Lu1.8Bi0.2Sn2O7 in Fd-3m, random alloy
functional: r²SCAN
formation energy: -2.7 eV atom⁻¹

Cu₂CdSiSe₀.₄₁₇S₃.₅₈₃ in Pmn2₁, no. 31, random solid solution
functional: r²SCAN
formation energy: -0.6 eV atom⁻¹

Ge1 Mg2 N4 Sn1 in Pmn2₁, no. 31
functional: r²SCAN
formation energy: -0.6 eV atom⁻¹

molybdenum sesquioxide in R3̄c, no. 167
functional: r2SCAN+U
formation energy: -1.9 eV atom⁻¹

YTi2O5 in Pmmn
functional: r2SCAN+U
formation energy: -3.4 eV atom⁻¹

Mn2 P12 Ti1 in C2/c, no. 15
functional: r²SCAN
formation energy: -0.4 eV atom⁻¹

Rh₀.₀₆₇Pb₀.₉₃₃Se in Fm3̄m, no. 225, random solid solution
functional: r2SCAN+rVV10
formation energy: -0.6 eV atom⁻¹

Sr₄Hf₂.₇₁₄Ti₀.₂₈₆O₁₀ in I4/mmm, no. 139, random solid solution
functional: r²SCAN
formation energy: -3.5 eV atom⁻¹

La4Ti5Si4O22 in C2/m
functional: r2SCAN+U
formation energy: -3.5 eV atom⁻¹

Zn2NiO4 in Imma
functional: r²SCAN
formation energy: -1.3 eV atom⁻¹

Zn₀.₂₅Mg₀.₇₅SiP₂ in I4̄2d, no. 122, random solid solution
functional: r²SCAN
formation energy: -0.5 eV atom⁻¹

CuAlSe₀.₅Te₁.₅ in I4̄2d, no. 122, random solid solution
functional: r2SCAN+rVV10
formation energy: -0.5 eV atom⁻¹

dizirconium silicide in I4/mcm, no. 140
functional: r²SCAN
formation energy: -0.8 eV atom⁻¹
experimental value: formation enthalpy -50 kcal/mol (CuAl2 type, 298 K)

CaZr₀.₇₅Sn₀.₂₅O₃ in Pnma, no. 62, random solid solution
functional: r²SCAN
formation energy: -3.3 eV atom⁻¹

Tb₀.₅Bi₁.₅S₃ in Pnma, no. 62, random solid solution
functional: r2SCAN+rVV10
formation energy: -0.9 eV atom⁻¹

M-niobium(V) oxide in I4/mmm, no. 139
functional: r²SCAN
formation energy: -2.9 eV atom⁻¹
experimental value: Nb2O5 (phase not stated): formation enthalpy -1940 kJ/mol

C49 hafnium digermanide
functional: r²SCAN
formation energy: -0.5 eV atom⁻¹

BaFeB in P4/nmm
functional: r2SCAN+rVV10
formation energy: 0.0 eV atom⁻¹

ottemannite tin sesquisulfide
functional: r2SCAN+rVV10
formation energy: -0.5 eV atom⁻¹
experimental value: formation enthalpy -263.6 kJ/mol (orthorhombic, 298 K)

Pb₀.₀₆₇Zn₀.₉₃₃S in F4̄3m, no. 216, random solid solution
functional: r²SCAN
remark: The cell didn't keep the structure that is given, since its atoms moved up to 1.1 Å from their sites, so its values are those of a distorted form
formation energy: -0.9 eV atom⁻¹

Se4 Ti3 in C2/m, no. 12
functional: r²SCAN
formation energy: -1.4 eV atom⁻¹

C₁₀H₈MnN₆O₄S₂ in P1̄, no. 2
functional: r2SCAN+rVV10
formation energy: -0.1 eV atom⁻¹

Nb₀.₇₅Mo₀.₂₅Se₂ in R3m, no. 160, random solid solution
functional: r2SCAN+rVV10
formation energy: -0.9 eV atom⁻¹

Zr₄.₅Y₁.₅FeSb₂ in P6̄2m, no. 189, random solid solution
functional: r2SCAN+rVV10
remark: The cell didn't keep the structure that is given, since the atoms of one kind of site moved 0.14 Å together, so its values are those of a distorted form
formation energy: -0.5 eV atom⁻¹

kesterite CZTSe in I4̄, no. 82
functional: r²SCAN
formation energy: -0.5 eV atom⁻¹
experimental value: formation enthalpy -0.5079 eV/atom (calorimetry of direct synthesis from the elements)

Pd₁.₅Fe₀.₅MnAl in I4/mmm, no. 139, random solid solution
functional: r²SCAN
formation energy: -0.5 eV atom⁻¹

Sn3 Te4 in R3̄m, no. 166
functional: r2SCAN+rVV10
formation energy: -0.3 eV atom⁻¹

Sn₀.₂₄₄Zn₀.₇₅₆S in F4̄3m, no. 216, random solid solution
functional: r²SCAN
remark: The cell didn't keep the structure that is given, since its atoms moved up to 1.7 Å from their sites, so its values are those of a distorted form
formation energy: -0.7 eV atom⁻¹

Cu1 Mn1 O8 P2 in P2₁/m, no. 11
functional: r²SCAN
formation energy: -2.0 eV atom⁻¹

Mo₀.₁₂₅In₀.₈₇₅P in F4̄3m, no. 216, random solid solution
functional: r2SCAN+rVV10
formation energy: -0.2 eV atom⁻¹

As₀.₁₃₃Ga₀.₈₆₇P in F4̄3m, no. 216, random solid solution
functional: r²SCAN
remark: The cell didn't keep the structure that is given, since it was strained by 5%, so its values are those of a distorted form
formation energy: -0.4 eV atom⁻¹

Lu₀.₅Y₁.₅O₃ in Ia3̄, no. 206, random solid solution
functional: r²SCAN
formation energy: -3.9 eV atom⁻¹